Computed values

* Li3Ce3InS8 (R-3m): hybrid DFT (HSE06) theoretical electronic band gap 1.26 eV
* Y2ZnS (Cmcm): DFT (r2SCAN) theoretical electronic band gap 0.00 eV
* GaBa2Se4 (P2_1/m): hybrid DFT (HSE06) theoretical electronic band gap 0.00 eV; vs measured: GaBa2Se4 (P21/c): band gap 1.63 eV (UV/vis/NIR diffuse reflectance)
* C18H10F12I2N2 (P-1): hybrid DFT (HSE06) theoretical electronic band gap 3.52 eV
* Y2GeO7C (P-1): hybrid DFT (HSE06) theoretical electronic band gap 6.24 eV
* BiNa2S3 (P-1): DFT (r2SCAN) theoretical electronic band gap 1.67 eV
* Eu2GeSe4 (P2_1/m): hybrid DFT (HSE06) theoretical electronic band gap 1.53 eV
* Pd2SrAsH (Cmcm): hybrid DFT (HSE06) theoretical electronic band gap 0.00 eV